| formula | space group | case | functional | result | measured |
|---|---|---|---|---|---|
| Pd3Pb | Pm-3m | - | r²SCAN | length of lattice vector a 4.078 Å; D_calc 12.89 g cm⁻³; mean nearest-neighbour distance 2.883 Å | a = 4.022 Å (ordered Cu3Au type), density = 13.32 g/cm³ (zvyagintsevite) |
| Ti3Ru2Cu | P4/mmm | +0.8% uniaxial strain along [001] | r²SCAN | length of lattice vector a 3.060 Å; length of lattice vector c 9.272 Å; D_calc 7.826 g cm⁻³; mean nearest-neighbour distance 2.652 Å; shortest center-to-vertex distance in the Ti coordination polyhedron 2.645 Å; d_max from Ti to its first coordination shell 2.667 Å | - |
| NiAg2CuO4 | P2/m | -0.5% biaxial strain in the (001) plane | r²SCAN | length of lattice vector a 5.035 Å; unit-cell edge length b 2.947 Å; length of lattice vector c 6.422 Å; D_calc 7.313 g cm⁻³; mean nearest-neighbour distance 1.963 Å; shortest center-to-vertex distance in the Ag coordination polyhedron 2.070 Å | - |
| RhNi4 | #139 | - | PBEsol | length of lattice vector a 2.533 Å; length of lattice vector c 17.36 Å; D_calc 10.07 g cm⁻³; mean nearest-neighbour distance 2.463 Å | - |
| Co2PdCu2 | #12 | spins parallel | PBEsol | length of lattice vector a 8.371 Å; unit-cell edge length b 2.568 Å; length of lattice vector c 6.264 Å; D_calc 9.975 g cm⁻³; mean nearest-neighbour distance 2.467 Å | - |
| lithium metatantalate (LiTaO3) | #62 | - | HSE06 | length of lattice vector a 5.066 Å; unit-cell edge length b 8.705 Å; length of lattice vector c 4.694 Å; D_calc 7.568 g cm⁻³; mean nearest-neighbour distance 1.928 Å; shortest center-to-vertex distance in the O coordination polyhedron 1.901 Å | LiTaO3 (3m, R3c): density = 7.45 g/cm³ (single crystal) |
| FeRu5Sn6 | #12 | - | r²SCAN | length of lattice vector a 10.96 Å; unit-cell edge length b 8.814 Å; length of lattice vector c 5.408 Å; D_calc 9.038 g cm⁻³; mean nearest-neighbour distance 2.666 Å; lattice parameter β (conventional cell) 116.4 deg | - |
| Sb3Ga3N5As | P3m1 | at 1 GPa | r²SCAN+D3(BJ) | length of lattice vector a 3.236 Å; length of lattice vector c 22.49 Å; D_calc 5.857 g cm⁻³; mean nearest-neighbour distance 2.042 Å; shortest center-to-vertex distance in the Ga coordination polyhedron 1.872 Å; d_max from Ga to its first coordination shell 1.887 Å | - |
| C10H20MgO12 | #2 | at 0.5 GPa | r²SCAN+D3(BJ) | length of lattice vector a 5.303 Å; unit-cell edge length b 6.352 Å; length of lattice vector c 11.26 Å; D_calc 1.690 g cm⁻³; mean nearest-neighbour distance 1.114 Å; shortest center-to-vertex distance in the H coordination polyhedron 0.970 Å | C10H20MgO12 (P-1): a = 5.568, b = 6.366, c = 11.62 Å (296 K, X-ray diffraction, on the paper's own axes) |
| Nb2V3Fe | #166 | +0.8% biaxial strain in the (0001) plane | r²SCAN | length of lattice vector a 5.068 Å; length of lattice vector c 11.80 Å; D_calc 7.487 g cm⁻³; mean nearest-neighbour distance 2.585 Å; shortest center-to-vertex distance in the V coordination polyhedron 2.451 Å; d_max from V to its first coordination shell 2.534 Å | - |
| Ti2TaNbCo4Al4 | #8 | - | r²SCAN | length of lattice vector a 5.857 Å; unit-cell edge length b 8.507 Å; length of lattice vector c 6.794 Å; D_calc 7.165 g cm⁻³; mean nearest-neighbour distance 2.481 Å; lattice parameter β (conventional cell) 102.4 deg | - |
| Ba2OTe | P4/nmm | -3% biaxial strain in the (001) plane | HSE06 | length of lattice vector a 4.907 Å; length of lattice vector c 10.17 Å; D_calc 5.674 g cm⁻³; d_max from Ba to its first coordination shell 2.625 Å; lattice strain Δd/d0 of the (001) planes 1.246 % | unstrained Ba2OTe (P4/nmm): a = 5.034, c = 9.944 Å (single crystal, 200 K, single-crystal X-ray diffraction) |
| MnFe2Co3 | #12 | - | PBEsol | length of lattice vector a 8.865 Å; unit-cell edge length b 2.774 Å; length of lattice vector c 5.619 Å; D_calc 8.672 g cm⁻³; mean nearest-neighbour distance 2.410 Å; lattice parameter β (conventional cell) 107.8 deg | - |
| SrAgFeF6 | #163 | - | PBE+U | length of lattice vector a 5.814 Å; length of lattice vector c 10.06 Å | - |
| TiAl2 | I41/amd | +1.5% biaxial strain in the (001) plane | r²SCAN | length of lattice vector a 4.008 Å; length of lattice vector c 23.93 Å; D_calc 3.518 g cm⁻³; mean nearest-neighbour distance 2.734 Å; shortest center-to-vertex distance in the Ti coordination polyhedron 2.738 Å; d_max from Ti to its first coordination shell 3.011 Å | unstrained TiAl2 (I41/amd): density = 3.512 g/cm³ (X-ray density); unstrained TiAl2 (r-TiAl2, HfGa2 type, I41/amd): a = 3.971, c = 24.313 Å |
| TiCu4 | I4/m | +3% biaxial strain in the (001) plane | r²SCAN | length of lattice vector a 5.979 Å; length of lattice vector c 3.491 Å; D_calc 8.038 g cm⁻³; mean nearest-neighbour distance 2.566 Å; shortest center-to-vertex distance in the Ti coordination polyhedron 2.592 Å; d_max from Ti to its first coordination shell 2.649 Å | unstrained TiCu4 (α, D1a, MoNi4 type, I4/m): a = 5.84, c = 3.62 Å |
| CB4Cl6O | #160 | at 0.5 GPa | HSE06+D3 | length of lattice vector a 10.97 Å; length of lattice vector c 7.436 Å; D_calc 1.824 g cm⁻³; mean nearest-neighbour distance 1.611 Å; shortest center-to-vertex distance in the B coordination polyhedron 1.501 Å; d_max from B to its first coordination shell 1.747 Å | CB4Cl6O (R3m) at ambient pressure: a = 11.15, c = 7.586 Å (292 K, diffraction) |
| ZrMoCN | R3m | at 3 GPa | r²SCAN | length of lattice vector a 3.172 Å; length of lattice vector c 15.45 Å; D_calc 7.888 g cm⁻³; mean nearest-neighbour distance 2.206 Å; shortest center-to-vertex distance in the Zr coordination polyhedron 2.264 Å; d_max from Zr to its first coordination shell 2.265 Å | - |
| As2Te5 | #12 | +2% biaxial strain in the (100) plane | r²SCAN+D3(BJ) | length of lattice vector a 14.08 Å; unit-cell edge length b 4.090 Å; length of lattice vector c 9.663 Å; D_calc 5.818 g cm⁻³; mean nearest-neighbour distance 2.735 Å; shortest center-to-vertex distance in the Te coordination polyhedron 2.687 Å | - |
| MnPtRh2 | #123 | at 2.5 GPa | r²SCAN | length of lattice vector a 3.828 Å; length of lattice vector c 3.824 Å; D_calc 13.51 g cm⁻³; mean nearest-neighbour distance 2.706 Å; Rh-site bond length averaged over the 12 nearest neighbours 2.706 Å | - |
| B2Br3I3 | #6 | at 8 GPa | HSE06+D3 | length of lattice vector a 6.051 Å; unit-cell edge length b 6.083 Å; length of lattice vector c 6.152 Å; D_calc 5.404 g cm⁻³; mean nearest-neighbour distance 1.952 Å; shortest center-to-vertex distance in the I coordination polyhedron 2.067 Å | - |
| Sr2Ti2O5 | #47 | - | PBEsol | length of lattice vector a 3.817 Å; unit-cell edge length b 3.930 Å; length of lattice vector c 7.840 Å; D_calc 4.955 g cm⁻³; mean nearest-neighbour distance 2.094 Å | - |
| C3H7PO2 | #2 | at 1 GPa | HSE06+D3 | length of lattice vector a 5.583 Å; unit-cell edge length b 6.496 Å; length of lattice vector c 7.603 Å; D_calc 1.404 g cm⁻³; mean nearest-neighbour distance 1.201 Å; shortest center-to-vertex distance in the H coordination polyhedron 1.088 Å | - |
| LaLuTa2N4O2 | #42 | - | r²SCAN | length of lattice vector a 7.791 Å; unit-cell edge length b 7.844 Å; length of lattice vector c 8.249 Å; D_calc 10.06 g cm⁻³; mean nearest-neighbour distance 2.100 Å | - |